| Compound | Space group | System | Method | Remark | Result | expt. |
|---|---|---|---|---|---|---|
| CoFe | Cmmm | uniaxial [001] strain of +2.25%, laterally clamped | DFT-PBEsol | - | mean distance to the nearest neighbour 2.437 Å; shortest distance from Fe to its first shell of neighbours 2.437 Å; longest distance from Fe to its first shell of neighbours 2.457 Å | - |
| HfPtS2Se2 | P2/m | - | PBE+D3(BJ) | doubtful | mean electron mass 0.46 m_e | - |
| Pb2SnTiO6 | P4/mmm | - | DFT-PBEsol | - | lattice constant a 4.010 Å; lattice constant c 7.967 Å; density 8.774 g/cm³; mean distance to the nearest neighbour 2.131 Å; shortest distance from Sn to its first shell of neighbours 2.005 Å; longest distance from Sn to its first shell of neighbours 2.067 Å | - |
| NaCl-type rubidium hydride | - | -0.75% (001) biaxial strain | vdW-DF-cx | - | lowest optical phonon at the zone centre (negative if imaginary) 419.6 cm⁻¹ | - |
| CdGaS2Cl | P2/m | - | DFT-PBE | - | calculated band gap 0.7 eV | - |
| W2Sn3S5Se5 | P3m1 | - | DFT (LDA) | - | volume 21 Å³/atom | - |
| Co3Ni3Cd2C2 | P4mm | - | MACE-MPA-0 (machine-learned potential) | - | lowest optical phonon at the zone centre (negative if imaginary) 83.50 cm⁻¹ | - |
| CaNiSnO4 | Pnma | - | PBE+U | - | energy of formation -2.2 eV/atom | - |
| 6H-carborundum | - | +1% (0001) biaxial strain | DFT-PBE | without LO-TO splitting | top optical phonon 910 cm-1 | unstrained SiC (3C (zinc blende), F-43m): highest zone-centre phonon = 797.5 cm⁻¹ (292 K, FTIR reflectance) |
| ditantalum pentoxide | Cmmm | +1% (100) biaxial strain | HSE06@PBE | - | calculated smallest direct gap 4.511 eV | unstrained Ta2O5 (Amm2): band gap = 4.0 eV (powder, diffuse reflectance) |
| In8Te3Se3S2 | Pm | -1% (001) biaxial strain | HSE06@PBE | - | calculated band gap 1.1 eV | - |
| BaCaCr2O6 | P4/mmm | alternating spin-up and spin-down (001) planes | r2SCAN+rVV10 | - | net moment 0.0 μB/atom | - |
| TiMoS2Se2 | P3m1 | - | PBE+D3(BJ) | - | energy of formation -1.0 eV/atom | - |
| TiSiC2 | P6_3mc | - | PET-OMat-S (machine-learned potential) | - | volume 12 Å³/atom | - |
| titanium disilicide | I4/mmm | - | DFT-PBE | doubtful: it includes the strain energy of another functional's geometry | energy relative to the Fddd structure 192.4 meV/atom | - |
| Ba2SnTiO6 | P4/mmm | - | PBE0 | - | calculated band gap 4.0 eV | - |